First-principles data

With MACE-MPA-0 (machine-learned potential), we obtain for Zr3ZnPtNiAl3 (space group P-6) (remark: without LO-TO splitting) a highest-frequency Γ mode without LO–TO splitting of 324 cm^-1.

With PBEsol, we obtain for silver selenogallate (space group R-3m) (lattice parameters set to AgInSe2 values) (remark: without LO-TO splitting) a highest-frequency Γ mode without LO–TO splitting of 169 cm^-1. As measured, unstrained AgGaSe2 (I-42d) has a highest zone-centre phonon of 252.1 cm⁻¹ (polarised infrared spectroscopy).

With HSE06, we obtain for YScGe2O7 (space group C2) (-0.8% biaxial strain in the (001) plane) (remark: without LO-TO splitting) a highest-frequency Γ mode without LO–TO splitting of 946 cm^-1.

With GFN1-xTB (tight binding), we obtain for As2In5P2Sb (space group R3m) (remark: without LO-TO splitting) a highest-frequency Γ mode without LO–TO splitting of 336 cm^-1.

Calculations on CdMg2Te4Zn (space group R3m) with HSE06 (remark: without LO-TO splitting) yield a highest-frequency Γ mode without LO–TO splitting of 282 cm^-1.

Calculations on Au2HgSiTe4 (space group I-42m) with r2SCAN (remark: without LO-TO splitting) yield a highest-frequency Γ mode without LO–TO splitting of 326 cm^-1.

With PBEsol, we obtain for Be4InIr (space group F-43m) (remark: without LO-TO splitting) a highest-frequency Γ mode without LO–TO splitting of 673 cm^-1.

Calculations on barium aluminum niobate (space group Fm-3m) with PBEsol (remark: without LO-TO splitting) yield a highest-frequency Γ mode without LO–TO splitting of 760 cm^-1.

Calculations on AlAs4GaInV (space group Pm) (+1.6% uniaxial deformation along [100]) with r2SCAN (remark: without LO-TO splitting) yield a highest-frequency Γ mode without LO–TO splitting of 345 cm^-1.

With HSE06, we obtain for Ge2HfNb2Zr (space group I4mm) (remark: without LO-TO splitting) a highest-frequency Γ mode without LO–TO splitting of 294 cm^-1.

Calculations on monoclinic CdH2O2 (+1% biaxial strain parallel to (001)) with PBEsol (remark: without LO-TO splitting) yield a highest-frequency Γ mode without LO–TO splitting of 3643 cm^-1. In experiments on unstrained CdH2O2 (P-3m1), the highest zone-centre phonon is 3607 cm⁻¹ (powder, infrared absorption).

With optB86b-vdW, we obtain for GeHgS (space group P3m1) (remark: without LO-TO splitting) a highest-frequency Γ mode without LO–TO splitting of 360 cm^-1.

Calculations on NbS (space group P-6m2) (+2% biaxial strain in the (10-10) plane, other dimensions held) with HSE06 (remark: without LO-TO splitting) yield a highest-frequency Γ mode without LO–TO splitting of 348 cm^-1.

With PBEsol, we obtain for Hf3SSe (space group Cmcm) (remark: without LO-TO splitting) a highest-frequency Γ mode without LO–TO splitting of 296 cm^-1.

Calculations on Xe (space group P63/mmc) (at 1.5 GPa) with r2SCAN+D3(BJ) (remark: without LO-TO splitting) yield a highest-frequency Γ mode without LO–TO splitting of 72 cm^-1.

Calculations on AlCu2Ti (space group P2/m) with EAM (force field) (remark: without LO-TO splitting) yield a highest-frequency Γ mode without LO–TO splitting of 340 cm^-1.

With PBEsol, we obtain for AuI2Rb3 (space group Immm) (remark: without LO-TO splitting) a highest-frequency Γ mode without LO–TO splitting of 85 cm^-1.

Calculations on hcp iridium (space group P6_3/mmc) (+3.6% biaxial strain parallel to (11-20)) with r2SCAN (remark: without LO-TO splitting) yield a highest-frequency Γ mode without LO–TO splitting of 154 cm^-1.

With r2SCAN, we obtain for AsGaIn2N2 (space group P3m1) ([1-100], [11-20] shear strain component = +3%) (remark: without LO-TO splitting) a highest-frequency Γ mode without LO–TO splitting of 597 cm^-1.

Calculations on Be2Hg2ZnS5 (space group I-4m2) with r2SCAN (remark: without LO-TO splitting) yield a highest-frequency Γ mode without LO–TO splitting of 569 cm^-1.

With SevenNet-l3i5 (machine-learned potential), we obtain for AlRu2Si (space group Fm-3m) (remark: without LO-TO splitting) a highest-frequency Γ mode without LO–TO splitting of 317 cm^-1.

With PET-OMat-S (machine-learned potential), we obtain for Ru5Ni (space group P-6m2) (remark: without LO-TO splitting) a highest-frequency Γ mode without LO–TO splitting of 262 cm^-1.

With PBEsol, we obtain for MgGa2Se4 (space group P-42m) (remark: without LO-TO splitting) a highest-frequency Γ mode without LO–TO splitting of 298 cm^-1.

With SevenNet-0 (machine-learned potential), we obtain for CuGeOP (space group R3m) (remark: without LO-TO splitting) a highest-frequency Γ mode without LO–TO splitting of 577 cm^-1.